DFT results

NaB6C [#38], (001) in-plane biaxial strain of +3%, no out-of-plane cell relaxation
functional: DD-r2SCANH
theoretical minimum direct band gap: 2.529 eV

Hf9Ni11 [#87]
functional: r2SCAN
mean density of states in a window of roughly ±0.4 eV centred on EF: 0.610 states/eV per atom

Ca2Cd4Zn3Ga [#115]
functional: LDA
remark: doubtful: it includes the strain energy of another functional's geometry
ΔEf: -0.18 eV atom⁻¹

CaIrGa6 [#123]
functional: MACE-MPA-0 (machine-learned potential)
ΔEf: -0.41 eV atom⁻¹

YMn2O6 [#162]
functional: r2SCAN
mean density of states in a window of roughly ±0.2 eV centred on EF: 0.515 states/eV per atom
spin polarization near the Fermi level: 100 %
highest spin moment of any atom: 2.619 μB

Cu2BaNb2O7 [#139]
functional: r2SCAN
crystallographic density Dx: 6.046 g/cc
average nearest-neighbour interatomic distance: 2.079 Å
unit-cell parameter a: 3.972 Å
unit-cell edge length c: 19.57 Å
mean Cu-site bond distance (CN = 4): 2.147 Å

ordered In0.5Ga0.25Al0.25N [#44], (001) in-plane biaxial strain of +2%, no out-of-plane cell relaxation
functional: HSE06
theoretical minimum direct band gap: 1.542 eV
energy relative to the unstrained structure: 10.15 meV per atom
avg. in-plane stress (+ = tension): 6.115 GPa

LiMnBi [P4/nmm], on the lattice of LiMnSb
functional: r2SCAN
remark: doubtful
orbital part of the moment on the most strongly magnetic element: 0.040 μB

ullmannite-type IrBiSe
functional: MS1
directional harmonic mean hole mass ⟨1/mh*⟩⁻¹: 0.344 m0

Li2O [#62], at 8 GPa
functional: HSE06
average volume per atom: 7.0 A^3/atom
experimental value: Li2O (Fm-3m) at ambient pressure: volume = 8.23 Å³/atom (diffraction)

Hf3IrPdIn3 [#174], ε_biax = -2% in the (11-20) plane
functional: PET-OMat-S (machine-learned potential)
energy relative to the unstrained structure: 8.729 meV per atom
avg. in-plane stress (+ = tension): -3.515 GPa

L12 VRh3, ε_biax = +1.6% in the (001) plane
functional: vdW-DF-C09
average volume per atom: 13.6 A^3/atom
experimental value: unstrained VRh3 (Pm-3m): volume = 13.55 Å³/atom (diffraction)

ordered In0.6Ga0.4As0.6Sb0.4 [#119], -0.8% [100] uniaxial strain
functional: HSE06
theoretical band gap Eg: 0.25 eV

Sr2CuMnO3Se [#129]
functional: SOGGA
ΔEf: -1.93 eV atom⁻¹

Ge4RuCo4Ni [#123]
functional: LDA
mean density of states in a window of roughly ±0.2 eV centred on EF: 1.004 states/eV per atom
spin polarization near the Fermi level: -27.82 %
highest spin moment of any atom: 0.341 μB

BaVSbO6 [P312]
functional: LDA
directional harmonic mean hole mass ⟨1/mh*⟩⁻¹: 1.944 m0

C4H5BrN2O [#2], ε_biax = -2% in the (001) plane
functional: r2SCAN+D3(BJ)
remark: doubtful
CBM effective mass: 3.77 m0

Ti5NbFe6 [#71]
functional: SevenNet-l3i5 (machine-learned potential)
ΔEf: -0.41 eV atom⁻¹

Sc2C [#164]
functional: MN12-SX
theoretical band gap Eg: 0.00 eV

YSc6InN8 [#12], ε_biax = +1% in the (001) plane
functional: r2SCAN
average volume per atom: 12.2 A^3/atom

stibnite Sb2S3 [#62], +1.5% [001] uniaxial strain
functional: rev-vdW-DF2
directional harmonic mean hole mass ⟨1/mh*⟩⁻¹: 0.694 m0
energy relative to the unstrained structure: 0.709 meV per atom
uniaxial tensile stress (negative in compression): 0.634 GPa

LiCdBN2 [#119], using the LiMgBN2 cell parameters
functional: PBEsol
CBM effective mass: 0.48 m0

Ga2Al3BAs6 [#8]
functional: AM05
directional harmonic mean hole mass ⟨1/mh*⟩⁻¹: 0.172 m0

ordered In0.5Al0.5Cl3 [#5], +1.5% [100] uniaxial strain
functional: EV93
optical absorption threshold at 10 per micron: 4.632 eV
power reflection coefficient at 589 nm: 9.008 %
real part of the complex refractive index at 589 nm: 1.858
optical constant k at λ = 589 nm: 0.000
real part of the complex refractive index at 193 nm: 2.291
optical constant k at λ = 193 nm: 0.298